Calculated properties

When dhcp Al is calculated with GGA-PBEsol, the volume is 16 Å³ per atom. In the lab, Al (Fm-3m) shows a volume of 16.60 Å³/atom (diffraction).
We ran DFT-LDA on a two-dimensional structure of MoTe2 (parallel-stacked bilayer, Te on top of Te) and found that its electron affinity is 4.0 eV.
We ran GGA-PBE on FeNi2 (P-6m2) and found that its density is 8.597 g/cm³, its mean distance to the nearest neighbour is 2.498 Å, its lattice constant a is 2.506 Å and its mean distance from Ni to its 12 nearest neighbours is 2.508 Å. In the lab, FeNi2 (awaruite, Pm-3m) shows a density of 8.1 g/cm³ (natural mineral, specific gravity, minor Co, S and SiO2).
We ran GGA-PBE on ordered CaTe0.5Se0.5 (P4/nmm) (m/n superlattice, m = 2, n = 2) (remark: doubtful) and found that its mean electron effective mass is 0.34 electron masses.
We ran GGA-PBEsol on BaSrHfZrO6 (F-43m) (m/n superlattice, m = 1, n = 1) and found that its volume is 14 Å³ per atom.
We ran GGA-PBE on YHfC4 (Pmmm) and found that its density of states within about 0.4 eV of the Fermi level is 0.199 states/eV per atom.
When V (Im-3m) is calculated with PET-OMat-S (machine-learned potential), the volume is 13 Å³ per atom. Measurements on V (Im-3m) find a volume of 13.72 Å³/atom (diffraction).
When MgCdSi2P4 (I-4) is calculated with r2SCAN meta-GGA, the volume is 21 Å³ per atom.
We ran MACE-MPA-0 (machine-learned potential) on HfTiPdZn (P4mm) (m/n superlattice, m = 3, n = 3) and found that its volume is 17 Å³ per atom.
We ran RPBE+D3 on a two-dimensional structure of Bi2Te2S and found that its calculated smallest direct gap is 1.333 eV.
When Mn2Cd2AsPI2 (P3m1) (m/n superlattice, m = 1, n = 1) is calculated with GGA-PBE, the volume is 25 Å³ per atom.
When ordered Si0.75Sn0.25 (P3m1) is calculated with rVV10 (remark: doubtful: it includes the strain energy of another functional's geometry), the formation energy is 0.2 eV per atom.